Simulation summary

With HSE06 hybrid DFT, we obtain for CuZn2AlSe4 [No. 121] a calculated electronic band gap of 2.25 eV. Calculations on CsNbSe2 [No. 194] with r2SCAN+rVV10 yield a volume of 25.1 Å³/atom. Calculations on GdLu2Al5O12 [No. 98] with an estimate of Ce³⁺'s light (PBEsol ΔSCF and a learned potential's force constants, scaled to measurement) yield an estimated Ce³⁺ 5d→4f emission energy of 2.39 eV. Calculations on Mn4AlBi2Sb2 [P42/m] with r2SCAN meta-GGA yield a volume of 22.6 Å³/atom.